First-principles data

At the r2SCAN meta-GGA level, BaHfAs2O8 (C2/m) shows a D_calc of 5.17 g/cm3, an energy relative to competing phases of -20 meV per atom and a cohesive energy of 5.49 eV atom⁻¹.
According to r2SCAN meta-GGA, AuRhNb6 (Pm-3) has an average volume per atom of 17.4 A^3/atom.
According to DFT (PBEsol), Pd2MgY (Fm-3m) has a line resistivity at 8 nm linewidth and 300 K (square cross-section) of 22.1 μΩ cm.
At the HSE06+D3 level, Be2Li2Se3 (R-3m) shows an average volume per atom of 16.8 A^3/atom.
According to r2SCAN meta-GGA, ZnNiCe (P-62m) has a highest magnetic moment on any atom of 0.37 μB, a Js of 0.09 T, an abs(P(EF)) of 20 % and an energy change from FM to the most stable non-FM ordering of 4 meV per magnetic atom.
At the a relaxation time of 10 fs in r2SCAN with spin-orbit coupling level, PdBr2 (C2/c) (temperature: 600, doping: 21) shows an n-type PF_max (600 K, τ = 10 fs) of 33.0 μW/(cm K²) and a p-type PF_max (600 K, τ = 10 fs) of 19.1 μW/(cm K²).
At the r2SCAN+rVV10 level, HfZrGeBr2 (P3m1) shows a D_calc of 6.89 g/cm3, a cohesive energy of 5.10 eV atom⁻¹ and a density of states at the Fermi level of 0.376 per eV per atom.
According to r2SCAN meta-GGA, CuAgBaS2 (I-4m2) (remark: without LO-TO splitting) has a highest-frequency Γ mode without LO–TO splitting of 276 cm-1.
At the r2SCAN+D4 level, MoWSe4 (P-6m2) shows a smallest energy separation to the next band among states near the valence band maximum of 0.19 eV, a lowest hole effective mass in any crystal direction of 0.86 m_e, a hole effective mass in the heaviest direction of 1.38 m_e, a separation ΔE between the top valence band and the next lower band at the hole band edge of 0.75 eV and a hole effective mass averaged in the layer plane of 0.86 m_e.
According to r2SCAN meta-GGA, In2Ga4O9 (C2/m) has an electron effective mass for density of states calculations of 0.25 m_e, an electron effective mass in the lightest direction of 0.25 m_e, a heaviest principal electron mass of 0.26 m_e, an energy separation to the next conduction band at the CBM of 3.51 eV, a density of states effective mass of holes mdh of 10.94 m_e and a lowest hole effective mass in any crystal direction of 1.70 m_e.
According to r2SCAN meta-GGA, MoSiP (C2/m) has an average volume per atom of 15.0 A^3/atom.
According to HSE06 hybrid DFT, Zr3GeO8 (P-43m) has a theoretical energy gap of 5.70 eV.
Experiment gives TaS2 (phase not stated) a formation enthalpy of -354 kJ/mol (298.15 K). According to r2SCAN+rVV10, TaS2 (C2/m) has a ΔHf of -1.19 eV atom⁻¹.
At the r2SCAN+rVV10 level, Be2B3P7O24 (P2/c) shows a D_calc of 2.98 g/cm3, an energy relative to competing phases of 22 meV per atom and a cohesive energy of 5.84 eV atom⁻¹.
According to isotropic Eliashberg theory in r2SCAN, Y4B5C4 (Immm) has an isotropic Eliashberg Tc of 6.4 K.
According to Boltzmann equation in PET-MAD, on a structure that the potential relaxed and DFT didn't, RhZn3CuO5 (P3m1) (temperature: 300) has a MLIP-BTE ⟨κ_lat⟩ at 300 K of 21.92 W/(m K), a largest principal value of the lattice thermal conductivity tensor at 300 K (machine learning interatomic potential, phonon BTE) of 27.82 W/(m K), a lowest directional lattice thermal conductivity at 300 K from the Boltzmann transport equation with a machine-learning interatomic potential of 10.14 W/(m K), a κph anisotropy ratio (max/min, 300 K, MLFF + BTE) of 2.74, a Tr(κL)/3 of the isotope-pure crystal at 300 K from the phonon Boltzmann equation with an ML interatomic potential of 23.23 W/(m K) and a mean frequency-normalised phonon linewidth at 300 K from MLIP-based Boltzmann transport of 0.7 %.
According to r2SCAN meta-GGA, LaPbO2Cl (I4mm) has a ΔHf of -2.58 eV atom⁻¹.
According to r2SCAN meta-GGA, BiNaF6 (R-3) has a magnetization M of 0.00 μ_B/atom.
According to r2SCAN meta-GGA, Ba3NbSb2NTe (Pnma) has a D_calc of 4.94 g/cm3, an energy relative to competing phases of 205 meV per atom and a cohesive energy of 4.36 eV atom⁻¹.
At the r2SCAN meta-GGA level, BeBaSi3O8 (P3) shows a magnetization M of 0.00 μ_B/atom.
At the r2SCAN+rVV10 level, Sr2K4Sb2O (I4/mmm) shows a D_calc of 3.65 g/cm3 and a cohesive energy of 2.99 eV atom⁻¹.
According to DFT (PBE), MgIn2 (I41/amd) has a D_calc of 5.65 g/cm3, an energy relative to competing phases of 6 meV per atom, a cohesive energy of 2.10 eV atom⁻¹ and a density of states at the Fermi level of 0.45 per eV per atom.
As measured, BN (F-43m) has a volume of 5.91 Å³/atom (diffraction). At the DFT (PBE) level, BN (R3m) shows an average volume per atom of 11.8 A^3/atom.
At the HSE06 hybrid DFT level, BeCaB2O5 (C2) shows a theoretical energy gap of 7.23 eV.
At the r2SCAN meta-GGA level, CuAc2CsSeS3 (Cmcm) shows a D_calc of 5.62 g/cm3, an energy relative to competing phases of 3 meV per atom and a cohesive energy of 4.79 eV atom⁻¹.
According to r2SCAN meta-GGA, Li2Br3(ClO4) (P2) has an optical dielectric constant of 2.81.
At the PBEsol with the coupling to phonons level, Nb2GeB2 (P-6m2) shows a Sommerfeld coefficient of 6.38 mJ/(mol K²).
At the PBEsol, harmonic level, Hf3Ge2 (P4/mbm) (element: Ge) shows a PBEsol frequency of the lowest zone-center optical mode (imaginary given as negative) of 94 cm-1, a highest Γ-point phonon frequency without LO-TO splitting (PBEsol) of 250 cm-1, a lowest cell-doubling zone-boundary phonon frequency from PBEsol (imaginary frequencies given as negative) of 56 cm-1, a PBEsol frequency of the most unstable phonon mode (negative, or 0 if no mode is unstable) of 0 cm-1, an ω_max (PBEsol phonons) of 251 cm-1 and a centroid of the PBEsol phonon density of states of 151 cm-1.
At the DFT (PBEsol) level, Cu4Na3S4 (P2/m) shows a ΔHf of -0.64 eV atom⁻¹.
According to r2SCAN meta-GGA, CsBH4 (P4/nmm) has a magnetization M of 0.00 μ_B/atom.
According to r2SCAN+D4, ZnGeClF3 (Pnma) has a ΔHf of -2.08 eV atom⁻¹.
At the r2SCAN+rVV10 level, Zn(NO3)2 (R3) shows an average volume per atom of 11.0 A^3/atom.